r²SCANh gives scheelite-type WCaO4 a volume per atom of 13 Å³ per atom. As measured, WCaO4 (I41/a) has a volume of 13.04 Å³/atom (298 K, diffraction).

r2SCAN predicts that an AuMo2Ti(001) slab (No. 131) (remark: on (001), O next to Ti, H to Au and Ti) has an energy barrier for H2O dissociation from the molecularly adsorbed state (r²SCAN) of 0.30 eV and a H2O dissociation TS energy (r2SCAN) of -0.79 eV.